Simulation summary

Within HSE06 hybrid DFT, MgSnF6 (magnesium hexafluorostannate) (Fm-3m) (at 4 GPa) is found to have a calculated minimum direct band gap of 7.855 eV.
barium gold oxide (Ba5Au2O8) (I4/mmm) was studied in HSE06 hybrid DFT, where its calculated minimum direct band gap equals 2.867 eV.
C15 NbCr2 (Fd-3m) (+1.5% biaxial strain in the (001) plane) was studied in BEEF-vdW (remark: without LO-TO splitting), where its maximum zone-center phonon frequency (no LO-TO splitting) equals 401 cm^-1.
CGe2Si5 (P3m1) (+0.75% shear strain between [11-20] and [1-100]) was studied in rSCAN, where its DOS near EF (about ±0.2 eV) equals 0.056 states/eV per atom.
Within DFT (PBEsol), Ga4AlP2As3 (R3m) (+1.5% biaxial strain in the (0001) plane) is found to have a volume of 22.2 Å³/atom.
Within HSE06 hybrid DFT, Ag2Al2TeSe3 (C2) is found to have a volume of 26.2 Å³/atom.
BaWO4 (barium tungstate) (I41/amd) was studied in DFT (PBEsol), where its VRH shear modulus G equals 15.33 GPa, its E_Hill equals 42.24 GPa, its relative energy vs. the I41/a polymorph equals 31.95 meV atom⁻¹, its Hill-averaged Poisson ratio equals 0.378 and its longitudinal sound speed in the polycrystalline material equals 3.728 km s⁻¹.
YIn2S3 (P-3m1) was studied in DFT (PBEsol), where its ρ equals 4.859 g cm⁻³, its nearest-neighbor distance averaged over all atoms equals 2.767 angstrom, its lattice constant a equals 3.934 angstrom, its c-axis lattice parameter equals 10.57 angstrom and its average In-site bond length (6 nearest neighbors) equals 2.961 angstrom.
Within HSE06 hybrid DFT, Ba2ZrGeO6 (P4/mmm) (on the lattice of Ba2ZrSnO6) is found to have a calculated energy gap of 2.75 eV.
Within r2SCAN+SOC, inverse perovskite Sc3InN is found to have a volume of 17.7 Å³/atom. Experimentally, it has a volume of 17.60 Å³/atom (diffraction).
molybdenum gold carbide (Mo2AuC) (R-3m) (on the lattice of Nb2AuC) was studied in r2SCAN meta-GGA, where its nearest-neighbor distance averaged over all atoms equals 2.345 angstrom and its average Mo-site bond length (3 nearest neighbors) equals 2.130 angstrom.
Within HSE06 hybrid DFT, Al4P3Sb (R3m) (+2.4% uniaxial strain along [0001]) is found to have a calculated energy gap of 0.52 eV.
Within PET-OMat-S (machine-learned potential), the Co-Au-Ag-In compound CoAu2AgIn (P3m1) (remark: without LO-TO splitting) is found to have a maximum zone-center phonon frequency (no LO-TO splitting) of 187 cm^-1.
Within HSE06 hybrid DFT, Pd2PtIn3 (P-3m1) is found to have a lowest ω_opt(Γ) (< 0 if imaginary) of 46.45 cm^-1.
Within LAK, Ir4N (Pm-3m) is found to have a DOS near EF (about ±0.2 eV) of 1.484 states/eV per atom.
PdCl3F (Cm) was studied in PET-MAD-S 1.6 (machine-learned potential), where its volume equals 20.3 Å³/atom.
Hf2SiGe (Amm2) was studied in PBEsol+SOC (remark: doubtful), where its average electron speed at the Fermi level equals 4.384 10⁵ m/s.
Within PET-OMat-S (machine-learned potential), the Zr-Au-Ag compound Zr2AuAg (Cmmm) (on the lattice of Zr2AuZn) is found to have a lowest ω_opt(Γ) (< 0 if imaginary) of 65.72 cm^-1.
Y2VCu3 (R-3m) was studied in HSE06 hybrid DFT, where its DOS near EF (about ±0.2 eV) equals 0.403 states/eV per atom, its spin polarization ratio near the Fermi energy equals -39.99 % and its highest spin moment of any atom equals 2.950 Bohr magnetons.
the Ni-Cu-Sn compound Ni2CuSn (I4/mmm) (+2% biaxial strain in the (001) plane) was studied in DFT (PBEsol), where its lowest ω_opt(Γ) (< 0 if imaginary) equals 153.7 cm^-1.
CsZnInBr4Cl2 (C2) was studied in PET-OMAD-S (machine-learned potential), where its polycrystalline shear wave velocity equals 1.247 km s⁻¹ and its elastic Debye temperature θD equals 128.4 K.
sodium lithium gallium iodide (Na2LiGaI4) (I4/mmm) was studied in r2SCAN meta-GGA, where its calculated energy gap equals 2.29 eV.
Within GW (G₀W₀@r2SCAN), NaLiAg2HfS4 (P-42m) (+2% biaxial strain in the (001) plane) is found to have a calculated energy gap of 3.03 eV.
titanium aluminum oxide (TiAlO3) (R-3) (+1% biaxial strain in the (0001) plane, other dimensions held) was studied in r2SCAN meta-GGA, where its nearest-neighbor distance averaged over all atoms equals 1.899 angstrom, its shortest O–neighbor distance in the first coordination shell equals 1.867 angstrom and its d_max from O to its first coordination shell equals 2.113 angstrom.
Within DFT (PBEsol), cadmium lead gallium oxide (CdPb3Ga4O10) (P1) is found to have a static k value of 20.0.
Within WC, calcium lanthanum zinc arsenide (CaLaZn2As2) (P-3m1) (remark: doubtful: the average over energy may be far from the value at the Fermi level itself, and can even change the other way) is found to have a DOS near EF (about ±0.2 eV) of 0.530 states/eV per atom.
AlB2P2As (Imm2) (+1% biaxial strain in the (100) plane) was studied in DFT (PBEsol) (remark: without LO-TO splitting), where its maximum zone-center phonon frequency (no LO-TO splitting) equals 680 cm^-1.
Within TM, HgMg3Te2Se2 (Amm2) is found to have a mh* (harmonic average over directions) of 0.319 m0 and an energy relative to the composition-weighted average of HgMg3Te4 and HgMg3Se4 in their Amm2 forms of 14.15 meV atom⁻¹.
the Ag-In-Sn compound Ag8In3Sn (Imm2) was studied in SevenNet-0 (machine-learned potential), where its VRH shear modulus G equals 10.83 GPa, its E_Hill equals 30.89 GPa, its highest phonon frequency at q = 0 for the cell used in the calculation equals 130.2 cm^-1, its energy relative to the composition-weighted average of Ag2In and Ag2Sn in their Cmcm forms equals -1.489 meV atom⁻¹, its Hill-averaged Poisson ratio equals 0.426 and its longitudinal sound speed in the polycrystalline material equals 3.019 km s⁻¹.
Within HSE06 hybrid DFT, MgB2O4 (magnesium metaborate) (Cccm) is found to have an electron effective mass of 0.59 m0.
Na2Mg2AsSb (P4mm) was studied in DD-r2SCANH, where its calculated minimum direct band gap equals 1.750 eV.
Within AM05, hexagonal Pd2Ge (P-62m) (+3% biaxial strain in the (0001) plane) is found to have a DOS near EF (about ±0.2 eV) of 0.251 states/eV per atom.